1. cubic CuLaLi₂ in F4̄3m: DFT-PBEsol V/N 20.6 Å3/atom
2. KAg2As in I41/amd: HSEsol V/N 31.7 Å3/atom
3. Na2C2 in Pa-3: DFT-r2SCAN V/N 17.8 Å3/atom [experiment: Na2C2 (I41/acd): volume = 18.12 Å³/atom (diffraction)]
4. trigonal TiMnAgI₆ in P312: r2SCAN+U+rVV10 V/N 34.1 Å3/atom
5. cubic ThCs₂Cl₆ in Fm3̄m: HSEsol V/N 34.5 Å3/atom [experiment: ThCs2Cl6 (P-3m1): volume = 33.68 Å³/atom (diffraction)]
6. rhombohedral PbCaSr in R3̄m: DFT-r2SCAN V/N 40.0 Å3/atom [experiment: PbCaSr (Pnma): volume = 35.84 Å³/atom (diffraction)]
7. triclinic Re₃AgSe₅ in P1̄: r2SCAN+rVV10 V/N 21.4 Å3/atom
8. tetragonal ReRb₂I₆ in I4/m: r2SCAN+rVV10 V/N 39.6 Å3/atom
9. Na2La2Ti3O10 in I4/mmm: DFT-r2SCAN V/N 12.4 Å3/atom [experiment: volume = 12.36 Å³/atom (diffraction)]
10. orthorhombic HfKCsO₃ in Cmcm: DFT-r2SCAN V/N 19.9 Å3/atom
11. monoclinic SbBO₃ in Pc: rev-vdW-DF2 V/N 13.6 Å3/atom
12. cubic Au₃IrLu₄ in Im3̄m: DFT-r2SCAN V/N 20.7 Å3/atom
13. hexagonal Be₂Fe₆Nb₄Y in P6/mmm: DFT-r2SCAN V/N 14.1 Å3/atom
14. orthorhombic lead uranate (PbUO₄) in Pbcm: r2SCAN+rVV10 V/N 15.1 Å3/atom
15. KTlI2 in Amm2: r2SCAN+rVV10 V/N 39.2 Å3/atom
16. tetragonal Zn₄Ni₂RbSb₂ in I4/mmm: r2SCAN+rVV10 V/N 20.4 Å3/atom
17. laitakarite (Bi4Se3) in R-3m: r2SCAN+rVV10 V/N 30.6 Å3/atom [experiment: volume = 30.08 Å³/atom (diffraction)]
18. rutile iron(II) fluoride in P4₂/mnm: DFT-HSE06 V/N 12.3 Å3/atom [experiment: volume = 12.17 Å³/atom (diffraction)]
19. orthorhombic ZrSiH in Cmcm: DFT-PBE V/N 12.4 Å3/atom
20. Fe2Cr2O3F6 in R-3c: r2SCAN+U V/N 12.1 Å3/atom
21. orthorhombic TiGe₃ in Cmcm: DFT-r2SCAN V/N 16.8 Å3/atom
22. W5Os9Ga2B4 in Cmmm: DFT-r2SCAN V/N 12.8 Å3/atom
23. Tl2MgF4 in I4/mmm: DFT-HSE06 V/N 17.2 Å3/atom
24. Ag4Ni3MnO8 in R-3m: DFT-r2SCAN V/N 11.5 Å3/atom
25. orthorhombic ZnCa in Pnma: r2SCAN+rVV10 V/N 25.9 Å3/atom
26. orthorhombic Pt₂YSi in Cmcm: DFT-r2SCAN V/N 18.5 Å3/atom
27. rhombohedral RhCoI₆ in R3: r2SCAN+rVV10 V/N 31.7 Å3/atom
28. orthorhombic dicalcium cuprate (Ca₂CuO₃) in Cmcm: DFT-r2SCAN V/N 13.0 Å3/atom [experiment: Ca2CuO3 (Immm): volume = 12.56 Å³/atom (diffraction)]
29. K4BeP2 in R-3m: r2SCAN+rVV10 V/N 31.6 Å3/atom [experiment: volume = 32.36 Å³/atom (diffraction)]
30. MnFe2O4 in Cmcm: DFT-HSE06 V/N 10.0 Å3/atom [experiment: MnFe2O4 (Fd-3m): volume = 10.96 Å³/atom (diffraction)]
31. cubic Ir₃PaB in Pm3̄m: DFT-r2SCAN V/N 15.4 Å3/atom
32. AlB2-type ytterbium diboride: DFT-r2SCAN V/N 11.6 Å3/atom [experiment: volume = 11.38 Å³/atom (diffraction)]